Computed values

Na5HfAs3 (P21/c) was studied in r2SCAN + spin-orbit coupling, where its bandgap (r2SCAN, SOC included) equals 1.22 eV.

Within r2SCAN + spin-orbit coupling, Ba<sub>2</sub>F<sub>9</sub>FrZn<sub>2</sub> (R3m, No. 160) is found to have a bandgap (r2SCAN, SOC included) of 5.45 eV.

Within r2SCAN + spin-orbit coupling, FrH<sub>4</sub>In (I4<sub>1</sub>/amd, No. 141) is found to have a bandgap (r2SCAN, SOC included) of 4.46 eV.

Within r2SCAN + spin-orbit coupling, GeS (Imm2, No. 44) is found to have a bandgap (r2SCAN, SOC included) of 0.50 eV. In the lab, GeS (orthorhombic, Pnma) shows a band gap of 1.65 eV (direct).

Within r2SCAN + spin-orbit coupling, KO<sub>8</sub>RhS<sub>2</sub> (C2/m, No. 12) is found to have a bandgap (r2SCAN, SOC included) of 1.85 eV.

KSrB5O9 (P21/c) was studied in r2SCAN + spin-orbit coupling, where its bandgap (r2SCAN, SOC included) equals 5.78 eV.

Li<sub>2</sub>SbScSe<sub>4</sub> (P2/m, No. 10) was studied in r2SCAN + spin-orbit coupling, where its bandgap (r2SCAN, SOC included) equals 1.26 eV.

C<sub>12</sub>H<sub>7</sub>Cl<sub>4</sub>NO<sub>2</sub>S (P-1, No. 2) was studied in r2SCAN + spin-orbit coupling, where its bandgap (r2SCAN, SOC included) equals 3.25 eV.

Within r2SCAN + spin-orbit coupling, C<sub>7</sub>H<sub>8</sub>O<sub>5</sub> (C2/c, No. 15) is found to have a bandgap (r2SCAN, SOC included) of 4.04 eV.

Bi<sub>2</sub>S<sub>5</sub>Sr<sub>2</sub> (P-3m1, No. 164) was studied in r2SCAN + spin-orbit coupling, where its bandgap (r2SCAN, SOC included) equals 0.84 eV.

FLaMoO<sub>4</sub> (P2<sub>1</sub>/c, No. 14) was studied in r2SCAN + spin-orbit coupling, where its bandgap (r2SCAN, SOC included) equals 4.38 eV.

Within r2SCAN + spin-orbit coupling, beta-Hg<sub>2</sub>MoO<sub>4</sub> is found to have a bandgap (r2SCAN, SOC included) of 2.12 eV.

Within r2SCAN + spin-orbit coupling, Ag<sub>3</sub>AsO<sub>4</sub> (C2/c, No. 15) is found to have a bandgap (r2SCAN, SOC included) of 0.36 eV. As measured, Ag3AsO4 (P-43n) has a band gap of 1.6 eV (powder).

Within r2SCAN + spin-orbit coupling, C<sub>18</sub>H<sub>48</sub>Ge<sub>5</sub> (R3, No. 146) is found to have a bandgap (r2SCAN, SOC included) of 4.90 eV.

InS<sub>2</sub>SbSe (P2<sub>1</sub>/m, No. 11) was studied in r2SCAN + spin-orbit coupling, where its bandgap (r2SCAN, SOC included) equals 1.31 eV.

Within r2SCAN + spin-orbit coupling, YAlCO (P63mc) is found to have a bandgap (r2SCAN, SOC included) of 1.67 eV.

AsKPb (P6<sub>3</sub>mc, No. 186) was studied in r2SCAN + spin-orbit coupling, where its bandgap (r2SCAN, SOC included) equals 0.36 eV.

Cu2TiS3 (Cmc21) was studied in r2SCAN + spin-orbit coupling, where its bandgap (r2SCAN, SOC included) equals 0.28 eV.

Mo<sub>3</sub>Se<sub>2</sub>Te<sub>4</sub> (P3m1, No. 156) was studied in r2SCAN + spin-orbit coupling, where its bandgap (r2SCAN, SOC included) equals 0.28 eV.

Within r2SCAN + spin-orbit coupling, Br<sub>4</sub>Cl<sub>2</sub>Cs<sub>2</sub>Po (I4/mmm, No. 139) is found to have a bandgap (r2SCAN, SOC included) of 2.05 eV.

Cs<sub>2</sub>PbS<sub>2</sub> (P2<sub>1</sub>/c, No. 14) was studied in r2SCAN + spin-orbit coupling, where its bandgap (r2SCAN, SOC included) equals 1.87 eV.

BaAlBrCl4 (C2/m) was studied in r2SCAN + spin-orbit coupling, where its bandgap (r2SCAN, SOC included) equals 4.77 eV.

Within r2SCAN + spin-orbit coupling, ordered BaTe<sub>0.2</sub>Se<sub>0.8</sub> (Immm, No. 71) is found to have a bandgap (r2SCAN, SOC included) of 1.98 eV.

Na3LiBr4 (Cmmm) was studied in r2SCAN + spin-orbit coupling, where its bandgap (r2SCAN, SOC included) equals 5.03 eV.

Within r2SCAN + spin-orbit coupling, In<sub>2</sub>S<sub>3</sub> (Imm2, No. 44) is found to have a bandgap (r2SCAN, SOC included) of 1.23 eV. As measured, In2S3 (I41/amd) has a band gap of 2.1 eV.

Within r2SCAN + spin-orbit coupling, C<sub>16</sub>H<sub>18</sub>Br<sub>2</sub>N<sub>2</sub>Zn (P2<sub>1</sub>/m, No. 11) is found to have a bandgap (r2SCAN, SOC included) of 1.92 eV.

C<sub>8</sub>H<sub>9</sub>ClO<sub>2</sub> (Pnma, No. 62) was studied in r2SCAN + spin-orbit coupling, where its bandgap (r2SCAN, SOC included) equals 3.83 eV.

GeNaO<sub>5</sub>Sb (Pna2<sub>1</sub>, No. 33) was studied in r2SCAN + spin-orbit coupling, where its bandgap (r2SCAN, SOC included) equals 3.34 eV.

LaYNBr3 (C2/m) was studied in r2SCAN + spin-orbit coupling, where its bandgap (r2SCAN, SOC included) equals 2.18 eV.

AuO<sub>6</sub>Sc<sub>3</sub> (P-1, No. 2) was studied in r2SCAN + spin-orbit coupling, where its bandgap (r2SCAN, SOC included) equals 2.23 eV.

Within r2SCAN + spin-orbit coupling, CsAtBr4 (C2/c) is found to have a bandgap (r2SCAN, SOC included) of 1.96 eV.

Within r2SCAN + spin-orbit coupling, InCl3 (R-3) is found to have a bandgap (r2SCAN, SOC included) of 4.26 eV.